First-principles data

| Crystal | Space group | experiment | Method | Result |
|---|---|---|---|---|
| trigonal SbTeCl | P3m1, trigonal | - | DFT (r2SCAN) | calculated energy gap 1.36 eV |
| cubic potassium tantalate | Pm-3m, cubic | refractive index = 2.2256 (single crystal, at 633 nm, refractive index at 1539 nm) | an independent-particle absorption spectrum (r2SCAN, shifted to HSE06's gap) | calculated blueshift of the optical absorption onset from the electronic band gap 0.66 eV; double refraction for 589 nm light 0.000; index of refraction at 589 nm 2.18 |
| monoclinic Cu2YTe3 | C2/m, monoclinic | - | Boltzmann equation in r2SCAN | Wigner coherence term as a fraction of the total lattice thermal conductivity at 300 K (r2SCAN, Boltzmann transport) 6.42 %; average phonon linewidth-to-frequency ratio at 300 K from the Boltzmann transport equation with r2SCAN 2.61 % |
| orthorhombic InNbHf2(1 1 0) surface | Cmcm, orthorhombic | - | DFT (r2SCAN) | surface energy 1.66 J/m^2 |
| L12 Ni3Mn | Pm-3m, cubic | - | DFT (r2SCAN) | hyperbolic window width ΔE 0.00 eV; CIE 1976 a,b chroma 7; lightness L* 83; CIELAB a* -6; CIELAB yellow-blue coordinate b* 2; minimum plasma energy over polarizations 5.88 eV |
| alpha-Cu3V2O8 | P-1 | - | Meep, on r2SCAN+U with the gap of HSE06 | polarization extinction ratio (PER) of the wire grid at 193 nm 32.3 dB; pass-axis transmittance of the wire grid at 193 nm 28 % |
| tetragonal AlMg2AgTe4 | I-42m, tetragonal | - | Boltzmann equation in r2SCAN | Wigner coherence term as a fraction of the total lattice thermal conductivity at 300 K (r2SCAN, Boltzmann transport) 2.48 %; κ_L,max/κ_L,min at 300 K (r2SCAN, BTE) 1.02; minimum principal component of κ_ph(300 K) from the BTE at the r²SCAN level 2.85 W/mK; average phonon linewidth-to-frequency ratio at 300 K from the Boltzmann transport equation with r2SCAN 1.52 %; r²SCAN-calculated mean κ_ph at 300 K 2.87 W/mK |
| monoclinic ZrTe4(2 0 1) surface | P2_1/m, monoclinic | - | r2SCAN+rVV10 | surface energy 0.25 J/m^2 |